Calculated properties

* L10 NiAu(110) slab, 4.2 Å thick film: PET-OMat-S (machine-learned potential) γ$_{surf}$ 1.34 J/m^2
* γ-GaSe, 2D form, 1 monolayer: PBE0@PBE theoretical band gap E$_g$ 3.48 eV; vs measured: GaSe (R3m): band gap = 2.3 eV (film, doped, 3 layers, 77 K, Scanning tunnelling spectroscopy)
* Pb3ZrHf2O9 in Amm2: MACE-MPA-0+D3(BJ) (machine-learned potential) frequency of the highest optical mode at Γ in the computed cell 748.8 cm^-1
* vacancy-ordered double perovskite Cs2GeCl6 in Fm-3m: PBEsol0 theoretical energy gap between occupied and unoccupied states 4.263 eV